DFT results

Formula  Symmetry  Case  measured  Functional  Remark  Result
LaCo2As4  Fddd  -  -  PBE  -  a-axis lattice constant 5.601 Å; lattice parameter b 9.513 Å; c lattice constant 21.08 Å
V3Mn  Cmmm  under uniaxial strain of -1.2% in the [001] direction  -  PBE+rVV10L  -  V/N 12.5 Å3/atom
hexagonal NiTe  -  (0001) in-plane biaxial strain of +0.5%  -  PW91  -  wavenumber of the lowest-lying optical phonon at the Brillouin zone centre (negative if imaginary) 79.60 cm^-1
GeTe  -  two-dimensional (2D) nanosheet, biaxial strain ε∥ = -1%  -  r²SCAN  -  E_vac − E_CBM 3.33 eV
cubic LaAlO3  Pm-3m  +3% uniaxial strain along [001]  unstrained LaAlO3 (R-3c): band gap = 5.6 eV (single crystal, optical measurement)  HSE06@PBE  -  computed minimum direct energy gap 5.005 eV
CoAu2Cu  C2/m  -  -  PBEsol  -  a-axis lattice constant 8.649 Å; lattice parameter b 2.740 Å; c lattice constant 4.903 Å; mass density 14.99 g/cm3; average nearest-neighbour interatomic distance 2.656 Å; angle β between the conventional lattice vectors a and c 99.92 degrees
ordered Hf0.5Zr0.5O2  P-4m2  under uniaxial strain of -1% in the [001] direction  -  AM05  -  computed VBM–CBM gap 4.14 eV
CdGa2S4  I-4  -  density = 3.97 g/cm³ (tetragonal chalcopyrite type, directly measured), a = 5.577, c = 10.08 Å (thiogallate)  LDA  -  mass density 4.221 g/cm3; average nearest-neighbour interatomic distance 2.301 Å; a-axis lattice constant 5.439 Å; c lattice constant 10.11 Å; average Ga-site bond length (4 nearest neighbors) 2.269 Å
CdHgBe2S4  P3m1  -  -  PBEsol  -  reciprocal of the direction-averaged inverse hole effective mass 0.537 m0
ScBi2FeO6  R3  under uniaxial strain of -1.2% in the [0001] direction  -  MACE-MPA-0 (machine-learned potential)  -  E(ε) − E(0) 0.807 meV atom⁻¹; axial stress under uniaxial loading (tensile positive) -1.544 GPa
VO2  Pmc21  +1.5% biaxial strain in the (001) plane  -  revTPSS  not the ground state  computed minimum direct energy gap 0.594 eV
Ba3B2N4  P212121  -  a = 4.247, b = 11.056, c = 14.757 Å (diffraction, on the paper's own axes)  PBEsol  -  a-axis lattice constant 4.207 Å; lattice parameter b 10.97 Å; c lattice constant 14.60 Å; mass density 4.827 g/cm3; average nearest-neighbour interatomic distance 1.806 Å
ReSTe  P-6m2  -  -  PBE+D3(BJ)  -  a-axis lattice constant 3.308 Å; c lattice constant 12.74 Å; mass density 9.519 g/cm3; average nearest-neighbour interatomic distance 2.556 Å
ZrNb2TaSi8  C222  +3.6% biaxial strain in the (001) plane, other dimensions held  -  PBE  -  computed VBM–CBM gap 0.00 eV
ordered Sn0.5Ge0.5O2  Cmmm  under biaxial strain of +1% in the (001) plane, other dimensions fixed  -  rigid-ion Morse (force field)  without LO-TO splitting  maximum zone-center phonon frequency (no LO-TO splitting) 888 cm^-1
face-centered cubic Ru  -  -  Ru (P63/mmc): shear modulus = 172 GPa; Ru (hcp, P63/mmc): Young's modulus = 414 GPa (293 K, static)  PBE  -  N(E) within ~0.2 eV of EF 1.113 states/eV per atom; mean carrier speed at the Fermi energy 6.667 10⁵ m/s; arithmetic mean of the Voigt and Reuss shear moduli 189.7 GPa; E_VRH 472.0 GPa; elastic constant C11 476.3 GPa; elastic constant C12 223.3 GPa
Ga2TeSe  -  sheet, +4.5% uniaxial strain along a shortest lattice vector  -  LDA  -  E(ε) − E(0) 12.28 meV atom⁻¹; in-plane uniaxial stress (+ tensile, − compressive) 2.523 N/m
NbSi2C3  P3m1  -  -  r2SCAN+rVV10  -  V/N 10.9 Å3/atom
ordered Ga0.5Al1.5O3  R3  under uniaxial strain of -3% in the [0001] direction  -  PBE  -  a-axis lattice constant 4.902 Å; c lattice constant 12.85 Å; mass density 4.596 g/cm3; average nearest-neighbour interatomic distance 1.880 Å; shortest Al nearest-neighbour distance 1.872 Å; longest Al–X distance (X = first-shell neighbor) 1.986 Å
ZrPtSi2  Pmn21  (001) in-plane biaxial strain of +1.2%  -  MACE-MPA-0 (machine-learned potential)  -  V/N 15.9 Å3/atom
BaPbTi2O6  I4mm  (110) in-plane biaxial strain of -1%  -  SevenNet-0 (machine-learned potential)  -  V/N 14.3 Å3/atom
Pb3Sn2Se2Te3  I4mm  under uniaxial strain of -1.5% in the [110] direction  -  PBE  -  E(ε) − E(0) 2.534 meV atom⁻¹; axial stress under uniaxial loading (tensile positive) -1.678 GPa
In3Ga3N4Sb2  Cm  (100) in-plane biaxial strain of -1.5%  -  PBEsol  -  longest In–X distance (X = first-shell neighbor) 2.210 Å; εzz (z normal to the (100) plane) 1.235 %
CoNiGe  P3m1  -  -  PBE  -  computed VBM–CBM gap 0.00 eV